DFT results

Compound; Space group; measured; Method; Average volume per atom [Å3/atom]
NpCa₂K₂O₆; C2/m; -; r²SCAN+U; 17.2
YDy₂TbN₄; P2/m; -; r2SCAN meta-GGA; 14.7
CuAgF₄; C2/c; -; r²SCAN+U; 12.2
Ir₁₂Mn₃V; P4/mmm; -; r2SCAN meta-GGA; 13.9
Bi₂CuHf₆; P6̄2m; -; r2SCAN meta-GGA; 21.6
Th₄PSe₄; C2/m; -; r²SCAN+rVV10; 28.2
CuAcRbO₃; C2/m; -; r2SCAN meta-GGA; 17.2
Hg₂PbS₂I₂; P4/mbm; -; r²SCAN+rVV10; 30.3
CaIrGe3; I4mm; -; r2SCAN meta-GGA; 19.5
Ta₃NpLi₄N₈; R3̄m; -; r2SCAN meta-GGA; 11.0
RhNi₃Y₂; R3̄m; -; r2SCAN meta-GGA; 15.7
Al₄MnBa; Pmma; -; r2SCAN meta-GGA; 21.7
V₂AgBr₆; P3̄1m; -; r²SCAN+U+rVV10; 25.8
Bi₃Ca₆As; P2₁/c; -; r²SCAN+rVV10; 34.5
NbMnTe₂; Cmce; -; r²SCAN+rVV10; 24.7
La3YAl8; P3m1; -; r2SCAN meta-GGA; 21.9
SnSrF₆; R3̄; -; r2SCAN meta-GGA; 13.2
ThPd₃Cs₂S₆; Fmmm; -; r²SCAN+rVV10; 26.7
CdH2Se2O8; P21/c; -; r2SCAN meta-GGA; 13.6
AuMgAs; P6₃/mmc; -; r2SCAN meta-GGA; 19.8
Cr3Ni6Rh2; P-1; -; r2SCAN meta-GGA; 11.8
SnCu₄Mn; F4̄3m; -; r2SCAN meta-GGA; 13.8
AuGe₂SiP₄; Fmm2; -; r2SCAN meta-GGA; 20.1
rubidium monofluorophosphate (Rb₂PO₃F); Pnma; volume 18.15 Å³/atom (290 K, diffraction); r2SCAN meta-GGA; 18.1